Calculated properties

When FeCu (P4/mmm) is calculated with r2SCAN, the mean atomic volume is 12 Å³ per atom.
We ran r2SCAN+D4 on half-Heusler LuPtBi and found that its mean atomic volume is 24 Å³ per atom.
We ran PBE on Ce2Co3Si (P63/mmc) and found that its mean atomic volume is 15 Å³ per atom.
We ran r2SCAN on double perovskite Cs2NaEuF6 and found that its mean atomic volume is 19 Å³ per atom.
When SrI2 (P21/c) is calculated with vdW-DF3-opt2, the mean atomic volume is 41 Å³ per atom. In the lab, SrI2 (Pbca) shows a volume of 41.45 Å³/atom (diffraction).
When TaNb2Co2Si3 (Cmcm) is calculated with PBE, the mean atomic volume is 14 Å³ per atom.
When NSF (P1) is calculated with r2SCAN+D4, the mean atomic volume is 18 Å³ per atom.
When CsMnAs (P4/nmm) is calculated with r2SCAN+rVV10, the mean atomic volume is 28 Å³ per atom.
We ran HSE06 on Mn(PF6)I (Imma) and found that its mean atomic volume is 20 Å³ per atom.
We ran r2SCAN+U on BeCoF4 (Cmcm) and found that its mean atomic volume is 11 Å³ per atom.
We ran PBE on CsBa2Cr2F11 (I4/mmm) and found that its mean atomic volume is 18 Å³ per atom. As measured, it has a volume of 17.24 Å³/atom (293 K, diffraction).
When LuRu3B2 (P6/mmm) is calculated with r2SCAN, the mean atomic volume is 13 Å³ per atom. When it is measured, the volume is 12.88 Å³/atom (diffraction).
When PaU2Se3S3 (P-62m) is calculated with r2SCAN, the mean atomic volume is 22 Å³ per atom.
We ran PBE on LiBa2AlO4 (Cmc21) and found that its mean atomic volume is 15 Å³ per atom.
We ran r2SCAN on GdRu2Si (Cmcm) and found that its mean atomic volume is 18 Å³ per atom.
When La2IrAu3Ga4 (P-4m2) is calculated with r2SCAN, the mean atomic volume is 20 Å³ per atom.
We ran HSEsol on RbMgAs (P4/nmm) and found that its mean atomic volume is 28 Å³ per atom.
When ZnMoO4 (I41/a) is calculated with r2SCAN, the mean atomic volume is 11 Å³ per atom. In experiments on ZnMoO4 (P-1), the volume is 14.27 Å³/atom (diffraction).
We ran r2SCAN+U on Fe3ScO6 (P-1) and found that its mean atomic volume is 12 Å³ per atom.
When TlAsF6 (R-3) is calculated with r2SCAN, the mean atomic volume is 15 Å³ per atom.
We ran r2SCAN on KSbTeO6 (Imma) and found that its mean atomic volume is 15 Å³ per atom.
We ran r2SCAN+U+rVV10 on LiMnRuCl6 (C2) and found that its mean atomic volume is 21 Å³ per atom.
We ran r2SCAN on BaPbCu4O4 (P2/c) and found that its mean atomic volume is 16 Å³ per atom.
We ran HSEsol on Rb2PdI2Br4 (I4/mmm) and found that its mean atomic volume is 34 Å³ per atom. Measurements on it find a volume of 35.45 Å³/atom (diffraction).